Computed values

When Ca2Ni3Ru3B4 [Cmmm, #65] is calculated with DFT-r2SCAN, the total magnetic moment per atom is 0.00 μB/atom.
When K6Pr4Te5 [P-3m1, #164] is calculated with DFT-r2SCAN, the volume per atom is 47.9 Å^3/atom.
We ran DFT-r2SCAN on Lu2TeO6 (lutetium tellurate) [P321, #150] and found that its calculated band-gap energy is 3.84 eV.
When Ti6InAlN2 [P4/mmm, #123] is calculated with DFT-r2SCAN, the volume per atom is 14.3 Å^3/atom.
Experiment gives Al2SiO4F2 (Pnma) a density of 3.563 g/cm³ (topaz, X-ray). We ran DFT-r2SCAN on Al2SiO4F2 [Pnma, #62] and found that its theoretical density is 3.56 g cm⁻³, its energy relative to competing phases is -46 meV/atom and its cohesive energy (E_coh) is 6.20 eV per atom.
When Cu5Zn2O8 [Immm, #71] is calculated with DFT-r2SCAN, the total magnetic moment per atom is 0.06 μB/atom.
We ran r2SCANh on Li2PtH4 [I4/mmm, #139] and found that its volume per atom is 9.4 Å^3/atom.
When CsLaO2 [P63/mmc, #194] is calculated with r2SCAN+rVV10, the theoretical density is 6.06 g cm⁻³, the energy relative to competing phases is -83 meV/atom and the cohesive energy (E_coh) is 5.55 eV per atom.
When LaAgAu [Pnma] is calculated with DFT-r2SCAN, the volume per atom is 24.2 Å^3/atom.
When KCu4AsTe [R3m, #160] is calculated with DFT-r2SCAN, the theoretical density is 6.08 g cm⁻³, the energy relative to competing phases is 78 meV/atom, the cohesive energy (E_coh) is 3.31 eV per atom and the density of states at the Fermi energy is 0.179 per eV per atom.
When SrAg6O8 [Fm-3m, #225] is calculated with r2SCANh, the total magnetic moment per atom is 0.04 μB/atom.
We ran DFT-r2SCAN on Ca2MgH4Te [P4/mmm, #123] and found that its volume per atom is 15.3 Å^3/atom.
We ran the Hubbard-I limit (on PBEsol, with multiplets scaled to measurement) on La2EuO3I3 [Pmmn, #59] and found that its mean lanthanide oxidation state in the Hubbard-I limit is 3 and its E_CT (VB → 4f) is 2.1 eV.
When LiNbN2 [Fdd2, #43] is calculated with r2SCAN+rVV10, the theoretical density is 5.27 g cm⁻³, the energy relative to competing phases is -39 meV/atom and the cohesive energy (E_coh) is 5.68 eV per atom.
We ran DFT-HSE06 on LuAlO3 (LuAP) [C2/m, #12] and found that its volume per atom is 12.4 Å^3/atom.
We ran DFT-HSE06 on Ag2CdSnSe4 [Pmn21, #31] and found that its calculated smallest valence-to-conduction band separation at the same k-point is 0.80 eV.
We ran DFT-r2SCAN on Li5Au4O8F [C2/m] and found that its total magnetic moment per atom is 0.00 μB/atom.
We ran r2SCAN+rVV10 on CsGdGeS4 [P21, #4] and found that its shear modulus G is 15 GPa and its Young's modulus (Y) is 38 GPa.
When TlInSe2 (thallium indium diselenide) [Cm, #8] is calculated with rev-vdW-DF2, the total magnetic moment per atom is 0.00 μB/atom.
When NaMn3O6 [Cmcm, #63] is calculated with r2SCAN+U, the volume per atom is 12.4 Å^3/atom.
When Th2AsCl2 [R-3m] is calculated with DFT-PBE, the theoretical density is 6.49 g cm⁻³, the energy relative to competing phases is 10 meV/atom, the cohesive energy (E_coh) is 5.34 eV per atom and the density of states at the Fermi energy is 0.41 per eV per atom.
When NO3Br (bromine nitrate) [Cmc21, #36] is calculated with vdW-DF2, the volume per atom is 17.8 Å^3/atom.
As measured, CuAlS2 (I-42d) has a band gap of 3.5 eV (chalcopyrite). When chalcopyrite copper aluminum disulfide [I-42d, #122] is calculated with an optimally tuned hybrid with spin-orbit coupling, the calculated band-gap energy is 3.57 eV.
We ran r2SCAN+rVV10 on LaBiO2Te [Pnma, #62] and found that its volume per atom is 21.0 Å^3/atom.
When SbAsP2Se6 [Cm] (no spin) is calculated with vdW-DF-cx, the theoretical density is 5.21 g cm⁻³.
Experiment gives NO2 (P21/c) a volume of 13.54 Å³/atom (228 K, diffraction). We ran r2SCAN+D4 on monoclinic nitrogen dioxide and found that its volume per atom is 12.7 Å^3/atom.
We ran DFT-PBE on GdPdGa [Pnma, #62] and found that its maximum magnetic moment on an individual atom is 6.96 μB, its saturation magnetization is 0.00 T, its abs((N_↑ − N_↓)/(N_↑ + N_↓)) at E_F is 0.0 % and its FM stabilisation energy against the most favourable competing order is -3 meV per magnetic atom.
As measured, MgTi2O5 (Cmcm) has a band gap of 3.4 eV (pseudobrookite). When karrooite (MgTi2O5) [Cmcm] is calculated with r2SCANh, the calculated band-gap energy is 4.20 eV.
We ran DFT-r2SCAN on RbNaLi4Sb2 [R-3m, #166] and found that its calculated smallest valence-to-conduction band separation at the same k-point is 1.03 eV.
We ran HSEsol on Rb4Hf5O12 [P-3m1, #164] and found that its calculated smallest valence-to-conduction band separation at the same k-point is 5.19 eV, its calculated band gap including spin-orbit coupling is 5.19 eV, its theoretical density is 7.86 g cm⁻³ and its energy relative to competing phases is -2 meV/atom.
We ran DFT-r2SCAN on NaEuBO3 [C2/m, #12] and found that its formation energy from the elements is -2.71 eV per atom.
We ran r2SCAN+D4 on LiCuSbO4 [C2/c, #15] and found that its maximum magnetic moment on an individual atom is 0.65 μB, its saturation magnetization is 0.00 T and its FM stabilisation energy against the most favourable competing order is -10 meV per magnetic atom.